{"formula": "CsI", "sg": "Fm-3m", "measured": "CsI (Pm-3m): band gap = 6.0 eV", "xc": "GW (G0W0 from PBE)", "calculated smallest direct gap [eV]": 6.234}
{"formula": "hexagonal sodium phosphide", "sg": "P63/mmc", "case": "+2% biaxial (0001) strain at constant perpendicular cell length", "xc": "PBEsol", "remark": "without LO-TO splitting", "top zone-centre optical mode [cm-1]": 224}
{"formula": "Al3AsSb2", "sg": "I-4m2", "xc": "PBE", "volume [Å³ per atom]": 27.9}
{"formula": "Al3N2As", "sg": "P3m1", "xc": "r2SCAN+D3(BJ)", "near-Fermi-level density of states (DOS, window half-width ≈ 0.2 eV) [states/eV per atom]": 0.174, "direction-averaged Drude plasma frequency [eV]": 4.154, "free-carrier plasma energy in the ab plane [eV]": 4.473, "free-carrier plasma energy in the c direction [eV]": 3.429, "orientationally averaged ρλ figure of merit [10⁻¹⁶ Ω m²]": 20.95, "product of resistivity and electron mean free path in the ab plane [10⁻¹⁶ Ω m²]": 18.63}
{"formula": "stishovite (silicon dioxide)", "sg": "P42/mnm", "measured": "optical gap = 8.75 eV (single crystal, 290 K, optical absorption threshold)", "xc": "GW (G0W0 from PBE)", "calculated VBM–CBM gap [eV]": 8.24}
{"formula": "Ta3HfC4", "sg": "P4/mmm", "xc": "PET-OMat-S (machine-learned potential)", "incompressibility [GPa]": 290}
{"formula": "hcp magnesium metal", "sg": "P63/mmc", "measured": "density = 1.74 g/cm³ (cast), a = 3.2, c = 5.2 Å", "xc": "PBEsol", "theoretical density [g/cc]": 1.794, "avg. NN distance rNN [Å]": 3.149, "a-axis lattice constant [Å]": 3.189, "length of lattice vector c [Å]": 5.109, "mean Mg-site bond distance (CN = 12) [Å]": 3.169}
{"formula": "ordered Zr0.5Ti0.5O2", "sg": "I41/amd", "measured": "Zr0.5Ti0.5O2 (columbite-type (alpha-PbO2), disordered cations, Pbcn): bulk modulus = 144 GPa (ceramic, 300 K, high-pressure x-ray diffraction)", "xc": "PBEsol", "incompressibility [GPa]": 200}
{"formula": "fcc iridium", "case": "(001) biaxial strain, ε = -1.5%", "measured": "unstrained Ir (Fm-3m): volume = 14.15 Å³/atom (diffraction)", "xc": "PET-OMat-S (machine-learned potential)", "volume [Å³ per atom]": 14.3}
{"formula": "B2AsSb", "sg": "R3m", "case": "P = 2 GPa", "xc": "LDA", "volume [Å³ per atom]": 15.2}
{"formula": "B3 beryllium telluride", "xc": "PBE", "conduction-band effective mass [m₀]": 0.36}
{"formula": "Na3OCl", "sg": "Pm-3m", "case": "+1% biaxial strain in the (001) plane", "xc": "r2SCAN", "E(ε) − E(0) [meV/atom]": 0.993, "mean biaxial stress (tension positive) [GPa]": 0.835}